First-principles data

CaSn$_{3}$O$_{7}$ in P-1 by r2SCAN => computed bandgap energy 2.00 eV
LiYAlPN$_{4}$ in I-4 by PBEsol ΔSCF, scaled to measurement => est. first 4f-to-5d transition energy of Ce(III) in absorption 2.61 eV
claudetite arsenic trioxide by HSE06 => computed bandgap energy 4.70 eV; vs observed: band gap = 4.0 eV (monoclinic)
LaNiSi$_{2}$ in Cmcm, (100) surface, without spin polarization by r2SCAN => surface formation energy 1.47 J m⁻²
KAg2SbS4 in I222 by r2SCAN+rVV10 => mass density 4.25 g/cm^3, atomisation energy per atom 3.26 eV per atom
Sc4Al2N3 in P-3m1, (0001) surface by r2SCAN => surface formation energy 1.14 J m⁻²
MgZrF6 in R-3 by DD-r2SCANH with spin-orbit coupling => computed bandgap energy 13.47 eV
ZnIn$_{2}$(P$_{2}$S$_{6}$)$_{2}$ in P2/c by r2SCAN+rVV10 => shear modulus 18 GPa, Young modulus 44 GPa
Ti$_{6}$Ru$_{6}$OsAl in R-3, (13-41) surface by r2SCAN => surface formation energy 3.07 J m⁻²
Ti$_{4}$CuAu$_{3}$ in P4mm by r2SCAN => enthalpy of formation -0.39 eV per atom
Mg$_{6}$Zn$_{14}$MoTe$_{3}$O$_{32}$ in C2 by HSE06 => volume per atom 11.1 Å³ per atom
LiZn2InSeS3 in P2/m by r2SCAN+rVV10 => bulk elastic modulus 40 GPa
ZrTa3N6 in P21/m, (20-1) surface by r2SCAN => work function φ 3.99 eV
Cu$_{2}$AuTaTe$_{4}$ in P-42m by r2SCAN+rVV10 => mass density 7.81 g/cm^3, formation energy with respect to competing phases -5 meV/atom, atomisation energy per atom 4.07 eV per atom
La2O3 in P-4m2 by r2SCAN => net spin moment 0.00 μB per atom
cuprostibite (dicopper antimonide), (001) surface by the study of adsorption in HSE06 (starting from r2SCAN's structures) => HSE06 ΔE$_{ads}$(H) 0.60 eV, HSE06 adsorption energy of CO -0.43 eV, difference in adsorption energy (H minus CO) at the HSE06 level 1.03 eV